According to DFT-PBEsol, Sr2MnF6 (Cmce) (on the lattice of Sr2CuF6) (remark: doubtful) has a computed band gap of 1.9 eV.

According to DFT-HSE06, Ti$_2$MnIr$_2$NiAl$_2$ (P-4m2, #115) has a computed band gap of 0.0 eV.

Measurements on PbO (massicot (β), Pbcm) at ambient pressure find a band gap of 2.8 eV (approximate value). At the DFT (LDA) level, β-PbO (Pbcm, #57) (P = 2 GPa) shows a computed band gap of 1.9 eV.

According to DFT-r2SCAN, TaNb$_{11}$ (Immm, #71) has a computed band gap of 0.0 eV.

At the DFT (LDA) level, SiGe$_7$ (P-4m2, #115) (under uniaxial strain of +3% in the [001] direction, other dimensions fixed) shows a computed band gap of 0.0 eV.

According to DFT-HSE06, CaGd$_3$Se$_4$ (Cmmm, #65) (remark: not the ground state) has a computed band gap of 0.0 eV.

According to r2SCANh, PbRuO$_3$ (P2$_1$/m, #11) (P = 6 GPa) has a computed band gap of 0.9 eV.

According to DFT-HSE06, KLaCl4 (P4/mmm) has a computed band gap of 5.3 eV.

At the DFT-HSE06 level, Li$_3$NbS$_2$Se$_2$ (Cmm2, #35) (+1.6% equibiaxial strain in (100), other strain components zero) shows a computed band gap of 3.4 eV.

According to DFT-HSE06, NaAuO$_2$ (C2/m, #12) has a computed band gap of 3.0 eV.

At the DFT-r2SCAN level, YbLa2O4I (P4/mmm) (+3% biaxial strain in the (001) plane) (remark: 4f levels left out) shows a computed band gap of 3.1 eV.

At the HSE06+D3 level, Pb$_4$H$_6$Cl$_{10}$Si$_4$ (P-1, #2) (P = 4.5 GPa) shows a computed band gap of 2.6 eV.

At the DFT-PBEsol level, WCrNi6 (Pmm2) (+2% uniaxial strain along [010], other dimensions held) shows a computed band gap of 0.0 eV.

At the DFT-r2SCAN level, In3VO7 (R3m) shows a computed band gap of 3.2 eV.

When unstrained NbB2 (P6/mmm) is measured, the band gap is 0 eV (a metal, no gap). According to HSE12s, AlB2-type NbB2 (P6/mmm) (+3.6% biaxial strain in the (10-10) plane) has a computed band gap of 0.0 eV.

According to DFT-HSE06, Lu$_4$Sn$_3$GeO$_{14}$ (R-3m, #166) has a computed band gap of 4.6 eV.

At the DFT-HSE06 level, HfFe$_2$O (Cmmm, #65) (parallel spins) shows a computed band gap of 0.0 eV.

According to BEEF-vdW, ZrNbGe (I4/mmm, #139) has a computed band gap of 0.0 eV.

In experiments on UMn2 (MgCu2 type, Fd-3m), the band gap is 0 eV (metallic, no gap). According to PBEsol+SOC, UMn$_2$ (Imma, #74) has a computed band gap of 0.0 eV.

At the GW (G0W0 from HSE06) level, SnBiSe$_3$ (R-3, #148) shows a computed band gap of 0.8 eV.

As measured, MgGeO3 (Pbca) at ambient pressure has an optical gap of 5.68 eV (polycrystal, 295 K, diffuse reflectance). According to r2SCAN+D3(BJ), MgGeO$_3$ (P2$_1$/m, #11) (P = 3 GPa) has a computed band gap of 3.9 eV.

According to DFT-HSE06, LiBi$_2$NbO$_6$ (R3, #146) (ordered R3 structure with 50% unlike-atom pairs) has a computed band gap of 3.7 eV.

At the DFT-r2SCAN level, Nb$_5$Ir$_4$Pd (P4/mmm, #123) (uniaxial strain ∥ [001]: +2%) shows a computed band gap of 0.0 eV.

At the DFT-r2SCAN level, YTiNbIr$_2$ (I-4m2, #119) shows a computed band gap of 0.0 eV.